{"formula": "CuAl2O4 spinel", "case": "Cl_{O} center, substitution level 1/16", "xc": "hybrid DFT (HSE06)", "density of states within about 0.4 eV of the Fermi level [states/eV per atom]": 0.000, "net spin moment of the cell [μB]": 3, "largest spin moment on one atom [μB]": 0.801}
{"formula": "FeNi6", "sg": "R-3", "xc": "r²SCAN+rVV10", "net moment [μB per atom]": 1.04}
{"formula": "TiCoAs", "sg": "Pnma", "case": "(010) slab, film thickness 3.7 Å", "xc": "DFT (LDA)", "remark": "doubtful: it includes the strain energy of another functional's geometry", "surface energy [J/m²]": 2.23}
{"formula": "Rh8Cu", "sg": "I4/mmm", "case": "(110) surface, 22.6 Å film", "xc": "DFT (r2SCAN)", "density of states within about 0.2 eV of the Fermi level [states/eV per atom]": 1.665}
{"formula": "BaSrMgPd", "sg": "R3m", "xc": "OFR2", "density of states within about 0.4 eV of the Fermi level [states/eV per atom]": 0.780}
{"formula": "Ir3Co", "sg": "P-6m2", "case": "(11-20) slab, film thickness 5.4 Å", "xc": "DFT (PBEsol)", "net moment [μB per atom]": 0.53}
{"formula": "CdI2-type HfS2", "xc": "DFT (LDA)", "theoretical widest gap near the Fermi level [eV]": 0.866, "theoretical gap between filled and empty levels [eV]": 0.866, "measured": "band gap = 2.06 eV (20 K, transmittance and thermoreflectance)"}
{"formula": "Cu2HgSiS4", "sg": "I-42m", "xc": "DFT (r2SCAN)", "remark": "without LO-TO splitting", "top optical phonon [cm⁻¹]": 504}
{"formula": "Mg3Zn3S5Se", "sg": "Cm", "case": "(010) surface, 11.8 Å film", "xc": "HSE12", "electron affinity [eV]": 2.91}
{"formula": "Mg8Au2Cu4AlGa", "sg": "P2/m", "xc": "DFT (LDA)", "density of states within about 0.4 eV of the Fermi level [states/eV per atom]": 0.290}
{"formula": "ScBiO3", "sg": "P21/c", "case": "(100) slab, film thickness 13.0 Å", "xc": "DFT (PBEsol)", "electron affinity [eV]": 2.95}
{"formula": "Sc5Ga2N7", "sg": "C2/m", "case": "(100) slab, film thickness 9.8 Å", "xc": "r²SCAN+SOC", "remark": "doubtful: the cell, or its vacuum, may be too small for this result", "surface energy [J/m²]": 1.61}
{"formula": "Mg3Y2Si3N8", "sg": "Pm", "case": "neutral N vacancy (site 1 of 6), 32-atom cell", "xc": "DFT (LDA)", "remark": "doubtful: the moment doesn't fit the electron count, so bands are partly filled on this k-mesh", "theoretical widest gap near the Fermi level [eV]": 0.746, "theoretical gap between filled and empty levels [eV]": 0.000}
{"formula": "NiBi2F8", "case": "neutral V_{F} center (next to 2 Ni) in a sheet, supercell size: 33 atoms", "xc": "r²SCAN+rVV10", "remark": "doubtful", "ionization potential [eV]": 4.93}
{"formula": "TiW2Mn", "sg": "F-43m", "case": "Cr_{Mn} center, substitution level 1/8", "xc": "optB88-vdW", "density of states within about 0.4 eV of the Fermi level [states/eV per atom]": 0.714}
{"formula": "Y3Fe4Si4", "sg": "I-43m", "case": "neutral V_{Y} center, 33-atom simulation cell, with respect to the elemental phases", "xc": "DFT (r2SCAN)", "defect formation energy [eV]": 3.43}